Simulation summary

We ran r²SCAN on an orthorhombic magnesium silicon nitride(100) slab [#33] (slab thickness = 13.2 Å) and found that its E_vac − E_VBM is 5.0 eV.
We ran MACE-MPA-0 (machine-learned potential) on an alpha-dirhodium trioxide(0001) slab (slab thickness = 7.0 Å) and found that its surface energy is 0.8 J m⁻².
When the (101) surface of PdNi2 [I4/mmm] (12.9 Å film) is calculated with LDA (remark: doubtful: it includes the strain energy of another functional's geometry), the surface energy is 2.7 J m⁻².
When cubic ordered VCoSn0.25Si0.75 [#215] is calculated with PET-OMat-S (machine-learned potential), the incompressibility is 174 GPa.
We ran PBE0 on Ti on the Sc site (TiSc) in tetragonal LiScCoH5 [#129] (sublattice concentration 1/4) and found that its calculated largest spacing between adjacent energy levels near the Fermi level is 0.336 eV, its calculated HOMO-LUMO gap is 0.000 eV and its largest atomic spin magnetic moment is 0.444 μ_B.
When orthorhombic ordered PbGe0.5Si2.5 [#35] is calculated with revPBE, the electronic density of states near the Fermi level (within about 0.4 eV) is 0.089 states/eV per atom.
When a monoclinic CoCu(100) slab [#12] (slab thickness = 4.1 Å) is calculated with GGA-PBE, the mean nearest-neighbour (NN) spacing is 2.422 angstrom, the slab thickness between the outermost nuclei is 2.162 angstrom and the shortest nearest-neighbor distance is 2.325 angstrom.
We ran PBEsol+D3 on a wurtzite aluminum monophosphide(10-10) slab [#186] (slab thickness = 13.4 Å) (remark: doubtful: it includes the strain energy of another functional's geometry) and found that its surface energy is 1.0 J m⁻².
We ran vdW-DF on an isolated sheet of trigonal VSe2 (vanadium(IV) selenide) [#164] (2 monolayers) and found that its electronic density of states near the Fermi level (within about 0.2 eV) is 0.982 states/eV per atom.
Measurements on MoSSe (P3m1) find an optical gap of 1.68 eV (film, 1 layer, photoluminescence). We ran LDA on Cl on the S site (ClS) in trigonal MoSSe [#164] (sublattice concentration 1/8) and found that its calculated largest spacing between adjacent energy levels near the Fermi level is 0.406 eV and its calculated HOMO-LUMO gap is 0.000 eV.
We ran GGA-PBE on a neutral O vacancy (VO) (next to 1 Al and 1 Cu) in monoclinic Cu3In2AlO6 [#12] (36-atom supercell) (remark: doubtful: the result may have an error that comes from the set-up or the analysis) and found that its average outward displacement of the defect's nearest neighbors is -0.015 angstrom.
We ran PET-OMAD-S (machine-learned potential) on a monoclinic ordered Sc0.6Al0.4N(100) slab [#12] (slab thickness = 8.8 Å) and found that its surface energy is 3.0 J m⁻².
We ran GGA-PBEsol on Na2TeO3 [P321] and found that its a is 5.744 angstrom, its unit-cell parameter c is 6.457 angstrom, its mass density is 3.989 g cm⁻³, its mean nearest-neighbour (NN) spacing is 2.068 angstrom and its mean interatomic distance between tellurium and its 3 nearest neighbouring atoms is 1.885 angstrom.
When a neutral Mg interstitial in Mg2CdZn3O6 [R3] (24-atom cell, from the pure elements) is calculated with r²SCAN (remark: doubtful: it includes the strain energy of another functional's geometry), the ΔEf is 1.1 eV.
When a beta-trigermanium tetranitride(0001) slab (slab thickness = 6.2 Å) is calculated with HSE06@PBE, the electron affinity χ is 4.7 eV.
We ran HSEsol on the (110) surface of chalcopyrite CdGeAs2 [I-42d] (16.8 Å film) and found that its E_vac − E_VBM is 5.4 eV.
We ran GGA-PBEsol on Li3In2CoO6 [C2/m] (remark: doubtful) and found that its electron effective mass m* is 2.05 mₑ.
We ran PET-MAD-S 1.6 (machine-learned potential) on the (11-20) surface of BaTlSiH [P3m1] (6.8 Å film) and found that its surface energy is 0.7 J m⁻².
When the (100) surface of Ga5P3As2 [I-4m2] (5.9 Å film) is calculated with r²SCAN (remark: doubtful: it includes the strain energy of another functional's geometry), the surface energy is 0.9 J m⁻².
As measured, RuSi (P213) has a band gap of 0.26 eV (electrical transport). We ran HSE on FeSi-type RuSi [P213] (remark: doubtful: the step to a band edge, which was taken from another method's bands, may not hold here) and found that its calculated minimum vertical band gap is 0.750 eV.
In the lab, PtSi (Pnma) shows a work function of 5.4 eV (300 K). When an orthorhombic platinum monosilicide(010) slab (slab thickness = 3.6 Å) is calculated with LDA, the vacuum work function is 5.2 eV.
When trigonal ordered MgS0.25Te0.75 [#156] is calculated with HSE06@PBE, the calculated largest spacing between adjacent energy levels near the Fermi level is 2.588 eV and the calculated HOMO-LUMO gap is 2.588 eV.
When a C16 Zr2Ni(101) slab [#140] (slab thickness = 6.1 Å) is calculated with r²SCAN, the electronic density of states near the Fermi level (within about 0.2 eV) is 1.109 states/eV per atom.
When the (010) surface plane of orthorhombic Cd2SiO4 (cadmium orthosilicate) [#55] (slab thickness = 4.9 Å) is calculated with HSE06+D4, the E_vac − E_VBM is 5.5 eV.